Calculated properties

CaTl2Te4 (space group Cccm) | DFT (LDA) | volume 32.9 Å³ per atom
NbWSSe3 (space group P3m1) | GFN1-xTB (tight binding) (remark: doubtful: it relaxed to a cell whose proportions differ from the given one's by over 8%) | density of states within about 0.2 eV of the Fermi level 0.809 states/eV per atom
ordered Ga0.5Al0.25In0.25P (space group Cm) | DFT-r2SCAN | highest zone-centre vibration of the computed cell 462.8 cm⁻¹ | energy of mixing from GaAlP2 and GaInP2 in the C2/m structure 12.08 meV/atom
Ti4SiC2S (space group P-6m2) | PET-OMat-S (machine-learned potential) | formation energy -1.04 eV per atom
zinc-blende ZnSe, shear strain of +3.6% between the [110] and [001] directions | Stillinger-Weber (force field) | energy relative to the unstrained cell 2.814 meV/atom | shear stress 1.111 GPa
AuPdCa (space group Imma) | PET-OMat-S (machine-learned potential) (remark: without LO-TO splitting) | highest zone-center phonon frequency 212 cm⁻¹
Zn3Cd3SeTe5 (space group P3m1), at 1.5 GPa | PET-MAD-S 1.6 (machine-learned potential) | lowest optical phonon at the zone centre (negative if imaginary) 19.59 cm⁻¹
Zn3Mg3S2Se4 (space group Cm), -1% uniaxial strain parallel to [010] | MACE-MPA-0 (machine-learned potential) | volume 24.1 Å³ per atom
Ga2PN (space group P-4m2) | PET-OMAD-S (machine-learned potential) | volume 15.4 Å³ per atom
NdNiSi3 (space group I4mm) | SevenNet-0 (machine-learned potential) | lowest optical phonon at the zone centre (negative if imaginary) 74.19 cm⁻¹
CuInS2 (space group R3m) | DFT-PBEsol | bulk modulus 71 GPa [expt.: CuInS2 (I-42d): bulk modulus = 75 GPa]
TiCrSi2C4 (space group P3m1) | DFT-HSE06 | largest spin moment on one atom 2.067 μB
BiNb2Na3O9 (space group P-3m1) | B3PW91 | calculated band gap 3.53 eV
LuNa3I6 (space group R3) | r²SCAN+SOC | formation energy -1.63 eV per atom
ordered Rh2NiAl0.5In2.5 (space group I4/mmm) | DFT-PBEsol | density of states within about 0.4 eV of the Fermi level 0.442 states/eV per atom | shear modulus (Hill average) 59.78 GPa | Young's modulus (Hill average) 160.1 GPa | elastic constant C11 255.3 GPa | elastic constant C12 103.4 GPa | elastic constant C13 143.2 GPa
1T-TaS2 (space group P-3m1), +1.2% uniaxial strain parallel to [11-20] | HSE06+D3(BJ) | lowest optical phonon at the zone centre (negative if imaginary) 236.3 cm⁻¹
TaWNb (space group Amm2) | DFT-PBEsol | formation energy -0.05 eV per atom
SnGaPdLa (space group R3m), constrained to the LaPdGaAl lattice | DFT-PBEsol | density of states within about 0.2 eV of the Fermi level 0.526 states/eV per atom | mean Fermi velocity 4.863 10⁵ m/s | Drude plasma energy (mean over directions) 4.231 eV | Drude plasma energy (in the basal plane) 4.551 eV | Drude plasma energy (along c) 3.504 eV | resistivity times mean free path, ρλ (mean over directions) 14.67 10⁻¹⁶ Ω m²
AgZnTa (space group P4/nmm), constrained to the TaAuAg lattice | DFT (LDA) | density of states within about 0.2 eV of the Fermi level 0.614 states/eV per atom
Ca2PtSe (space group R-3m) | DFT-PBEsol | mean electron effective mass 0.17 electron masses
Ba4PI5 (space group C2/m) | EV93 (remark: doubtful) | hole mass (harmonic mean over directions) 3.713 m_e
HfAgZn (space group P4/nmm) | OFR2 | density of states within about 0.2 eV of the Fermi level 0.496 states/eV per atom
Bi2RuLiO6 (space group R3) | DFT-HSE06 (remark: not the ground state) | largest spin moment on one atom 1.744 μB
ordered Ga0.6Al0.4As0.6P0.4 (space group Cm) | GW (G0W0@PBEsol) | calculated smallest direct gap 1.966 eV
RuLa2Ba (space group R3m) | MS-B86bl | formation energy -0.11 eV per atom
ordered MoS1.5Se0.5 (space group P3m1) | HSE06+D3(BJ) | calculated smallest direct gap 1.708 eV
Al3AuSc2 (space group Pmm2) | r²SCAN+SOC (remark: doubtful: it includes the strain energy of another functional's geometry) | formation energy -0.66 eV per atom
RuO2 (space group P42/mnm) | GAM | formation energy -0.69 eV per atom [expt.: formation enthalpy = -72.8 kcal/mol (298 K)]
CdPb4S3Se2 (space group I4mm) | rev-vdW-DF2 | volume 26.5 Å³ per atom
Cd2Zn2S3Se (space group Amm2) | DFT (LDA) (remark: doubtful: it includes the strain energy of another functional's geometry) | formation energy -0.70 eV per atom
Zn2Pd2MgBa (space group P-3m1) | PET-OMat-S (machine-learned potential) | volume 22.1 Å³ per atom
LaCsSe2O8 (space group P-3m1) | BEEF-vdW | volume 23.0 Å³ per atom